Calculated properties

Q: What does SevenNet-l3i5 (machine-learned potential) give for BaZrN2O8 in #164 (remark: without LO-TO splitting)?
A: The highest zone-center phonon frequency is 1178 cm⁻¹.

Task: estimate the PET-OMat-S (machine-learned potential) result for Mn2CoZn in #99 (2.5 GPa) (remark: without LO-TO splitting).
Answer: highest zone-center phonon frequency 253 cm⁻¹

Task: estimate the PBEsol result for MnNiPtAl in #216 (remark: without LO-TO splitting).
Answer: highest zone-center phonon frequency 294 cm⁻¹

Task: estimate the PBEsol result for Cd4Mg2Se5Te in #156 (0.5 GPa) (remark: without LO-TO splitting).
Answer: highest zone-center phonon frequency 293 cm⁻¹

Task: estimate the LDA result for Sr4SSe3 in P4/mmm (remark: without LO-TO splitting).
Answer: highest zone-center phonon frequency 227 cm⁻¹

Task: estimate the HSE03 result for Tl2BaPtO4 in #119 (remark: without LO-TO splitting).
Answer: highest zone-center phonon frequency 653 cm⁻¹

Q: What does MACE-MPA-0 (machine-learned potential) give for Zr8Pt2AgAu in #139 (ε_biax = -2.4% in the (100) plane) (remark: without LO-TO splitting)?
A: The highest zone-center phonon frequency is 221 cm⁻¹.

In experiments on unstrained PdCoO2 (delafossite, R-3m), the highest zone-centre phonon is 730 cm⁻¹ (single crystal).
Task: estimate the PBEsol result for delafossite PdCoO2 in R-3m (-1.6% biaxial strain in the (10-10) plane) (remark: without LO-TO splitting).
Answer: highest zone-center phonon frequency 723 cm⁻¹

Q: What does r²SCAN give for La3YBi4 in #65 (sheared by +6.75% between the [100] and [001] axes) (remark: without LO-TO splitting)?
A: The highest zone-center phonon frequency is 159 cm⁻¹.

Task: estimate the vdW-DF-cx result for elemental fluorine in #166 (4 GPa) (remark: without LO-TO splitting).
Answer: highest zone-center phonon frequency 944 cm⁻¹

Q: What does r2SCAN+rVV10 give for germanium(IV) selenide in #186 (remark: without LO-TO splitting)?
A: The highest zone-center phonon frequency is 301 cm⁻¹.

Task: estimate the SevenNet-0 (machine-learned potential) result for K2FCl in #166 (remark: without LO-TO splitting).
Answer: highest zone-center phonon frequency 181 cm⁻¹

Q: What does r²SCAN give for ordered Sr0.5Ca0.5O in #123 (remark: without LO-TO splitting)?
A: The highest zone-center phonon frequency is 386 cm⁻¹.

Q: What does r²SCAN give for GaAl2N3 in #44 (9 GPa) (remark: without LO-TO splitting)?
A: The highest zone-center phonon frequency is 777 cm⁻¹.

Task: estimate the rev-vdW-DF2 result for 1T-stannic selenide (uniaxial strain ε = +2% along [0001]) (remark: without LO-TO splitting).
Answer: highest zone-center phonon frequency 238 cm⁻¹

Q: What does MACE-MPA-0 (machine-learned potential) give for LuScCu2O2Te2 in #99 (remark: without LO-TO splitting)?
A: The highest zone-center phonon frequency is 461 cm⁻¹.

Q: What does r²SCAN give for dihafnium silicide in #140 (+2.4% biaxial strain parallel to (001), zero out-of-plane strain) (remark: without LO-TO splitting)?
A: The highest zone-center phonon frequency is 325 cm⁻¹.

Q: What does PET-MAD-S 1.6 (machine-learned potential) give for Ga2Al2As3Bi in Fmm2 (remark: without LO-TO splitting)?
A: The highest zone-center phonon frequency is 352 cm⁻¹.

Task: estimate the r²SCAN result for ordered InAs0.5P0.25Sb0.25 in #82 (+2% biaxial strain parallel to (001), zero out-of-plane strain) (remark: without LO-TO splitting).
Answer: highest zone-center phonon frequency 278 cm⁻¹

Q: What does HSE06 give for NbSi in #62 (remark: without LO-TO splitting)?
A: The highest zone-center phonon frequency is 446 cm⁻¹.

When Ge0.3Si0.7 (alloy, Fd-3m) is measured, the highest zone-centre phonon is 499 cm⁻¹ (film, Raman).
Q: What does r²SCAN give for ordered Ge0.3Si0.7 in #44 (at the lattice parameters of Sn3Si7) (remark: without LO-TO splitting)?
A: The highest zone-center phonon frequency is 438 cm⁻¹.

Q: What does MACE-MPA-0 (machine-learned potential) give for VSe in P63/mmc (-2% uniaxial strain along [0001]) (remark: not the ground state; without LO-TO splitting)?
A: The highest zone-center phonon frequency is 208 cm⁻¹.

Q: What does PBEsol give for SrPb5Te6 in #12 (remark: without LO-TO splitting)?
A: The highest zone-center phonon frequency is 125 cm⁻¹.

Task: estimate the r²SCAN result for KPtO6I in #149 (ε_biax = -0.75% in the (11-20) plane) (remark: without LO-TO splitting).
Answer: highest zone-center phonon frequency 672 cm⁻¹

Q: What does PBEsol give for Sr2PtPd3 in #166 (ε_biax = -1.6% in the (10-10) plane) (remark: without LO-TO splitting)?
A: The highest zone-center phonon frequency is 231 cm⁻¹.

Task: estimate the SevenNet-l3i5 (machine-learned potential) result for AgCuF6 in #148 (remark: doubtful: it relaxed to a cell whose proportions differ from the given one's by over 8%; without LO-TO splitting).
Answer: highest zone-center phonon frequency 476 cm⁻¹

Task: estimate the MACE-MPA-0 (machine-learned potential) result for IrWO5 in #38 (remark: without LO-TO splitting).
Answer: highest zone-center phonon frequency 804 cm⁻¹

As measured, Bi2Se3 (R-3m) has a highest zone-centre phonon of 174 cm⁻¹ (rhombohedral, Raman spectroscopy).
Q: What does GFN1-xTB (tight binding) give for α-dibismuth triselenide (remark: without LO-TO splitting)?
A: The highest zone-center phonon frequency is 208 cm⁻¹.

Task: estimate the HSE06 result for CdSnSe2 in #123 (at the lattice parameters of CdPbSe2) (remark: without LO-TO splitting).
Answer: highest zone-center phonon frequency 104 cm⁻¹

Task: estimate the PET-MAD-S 1.6 (machine-learned potential) result for Nb4CN2 in I-4m2 (remark: without LO-TO splitting).
Answer: highest zone-center phonon frequency 584 cm⁻¹

Experiment gives unstrained HgSe (F-43m) a highest zone-centre phonon of 133 cm⁻¹ (90 K, Raman scattering).
Task: estimate the PBEsol+D3 result for zinc-blende mercury(II) selenide (+2% biaxial strain parallel to (110), zero out-of-plane strain) (remark: without LO-TO splitting).
Answer: highest zone-center phonon frequency 127 cm⁻¹

Q: What does r²SCAN give for ordered MgScMo0.5W0.5O4 in #12 (10 GPa) (remark: not the ground state; without LO-TO splitting)?
A: The highest zone-center phonon frequency is 709 cm⁻¹.